Simulation summary

Zn3AlGaO6 (zinc aluminum gallium oxide) (space group R3m) / SevenNet-l3i5+D3(BJ) (machine-learned potential) (remark: without LO-TO splitting) / highest-frequency Γ mode without LO–TO splitting 656 cm-1
TiNb5N6 (titanium niobium nitride) (space group R32) / PET-MAD-S 1.6 (machine-learned potential) (remark: without LO-TO splitting) / highest-frequency Γ mode without LO–TO splitting 685 cm-1
Ga6BSb7 (space group R3m) / PET-MAD-S 1.6 (machine-learned potential) (remark: without LO-TO splitting) / highest-frequency Γ mode without LO–TO splitting 536 cm-1
VGaCGe (space group P3m1) / MACE-MPA-0 (machine-learned potential) (remark: without LO-TO splitting) / highest-frequency Γ mode without LO–TO splitting 516 cm-1
BiTeCl (bismuth tellurium chloride), 2D sheet, uniaxial strain of -1.6% parallel to the shortest primitive vector / SevenNet-0 (machine-learned potential) (remark: without LO-TO splitting) / highest-frequency Γ mode without LO–TO splitting 175 cm-1
Au-Pd-Sn compound Au3Pd4Sn2 (space group P-3m1) / PET-OMat-S (machine-learned potential) (remark: without LO-TO splitting) / highest-frequency Γ mode without LO–TO splitting 171 cm-1
chalcopyrite MgSiP2 (space group I-42d), +1.5% biaxial strain in the (001) plane / GGA-PBE (remark: without LO-TO splitting) / highest-frequency Γ mode without LO–TO splitting 463 cm-1
Si2CO6 (space group C222) / MACE-MPA-0 (machine-learned potential) (remark: without LO-TO splitting) / highest-frequency Γ mode without LO–TO splitting 1206 cm-1
α-PbO2 (space group Pbcn), +1% biaxial strain in the (100) plane / GGA-PBEsol (remark: without LO-TO splitting) / highest-frequency Γ mode without LO–TO splitting 593 cm-1 [experiment: unstrained PbO2 (P42/mnm): highest zone-centre phonon 653 cm⁻¹ (Raman)]
BiGaO3 (bismuth gallium oxide) (space group I4/mcm) / SevenNet-0 (machine-learned potential) (remark: without LO-TO splitting) / highest-frequency Γ mode without LO–TO splitting 672 cm-1
CoCu2 (space group Fm-3m) / SevenNet-0 (machine-learned potential) (remark: without LO-TO splitting) / highest-frequency Γ mode without LO–TO splitting 204 cm-1
Pt3PdSi4 (platinum palladium silicide) (space group Pm) / PET-OMat-S (machine-learned potential) (remark: without LO-TO splitting) / highest-frequency Γ mode without LO–TO splitting 401 cm-1
Cu-Co-Ni compound Cu2Co3Ni3 (space group R-3m) / PET-OMat-S (machine-learned potential) (remark: without LO-TO splitting) / highest-frequency Γ mode without LO–TO splitting 264 cm-1
zinc blende aluminium nitride / r²SCAN (remark: without LO-TO splitting) / highest-frequency Γ mode without LO–TO splitting 671 cm-1 [experiment: AlN (F-43m): highest zone-centre phonon 646 cm⁻¹ (film, infrared spectroscopic ellipsometry)]
HgCdSSe (space group R3m), [0001] axis strained uniaxially by +2.4% / Stillinger-Weber (force field) (remark: without LO-TO splitting) / highest-frequency Γ mode without LO–TO splitting 340 cm-1
PbAl2HfO6 (space group R32) / MACE-MPA-0 (machine-learned potential) (remark: without LO-TO splitting) / highest-frequency Γ mode without LO–TO splitting 750 cm-1